DFT results

HSE06 predicts that Mg₄ZnSe₂Te₃ (#160) has a theoretical smallest valence-to-conduction band gap at the same k-point of 1.932 eV and a hole effective mass mh* harmonically averaged over directions of 0.494 m_0.
r²SCAN+D3(BJ) gives CaCdAl8O14 (C2) a theoretical smallest valence-to-conduction band gap at the same k-point of 4.082 eV.
HSE06 gives ordered Sn₀.₄Ge₀.₂Si₀.₄ (#166) (remark: doubtful) a theoretical smallest valence-to-conduction band gap at the same k-point of 0.452 eV.
HSE06 predicts that GeSi₅ (#12) has a theoretical smallest valence-to-conduction band gap at the same k-point of 1.180 eV.
r²SCAN50 gives NbCoSi (#216) (uniaxially strained by +1.5% along [111]) a theoretical smallest valence-to-conduction band gap at the same k-point of 3.794 eV.
HSE06+D3(BJ) predicts that HgGaBr₄ (#2) (at p = 1.5 GPa) has a theoretical smallest valence-to-conduction band gap at the same k-point of 3.482 eV.
HSE06 gives Bi₂Se₂Te (#71) a theoretical smallest valence-to-conduction band gap at the same k-point of 0.888 eV. When Bi2Se2Te (alloy, R-3m) is measured, the band gap is 0.25 eV (ARPES at 10-80 K).
DD-RSH-CAM predicts that YLuO₂H₂ (#115) has a theoretical smallest valence-to-conduction band gap at the same k-point of 6.333 eV.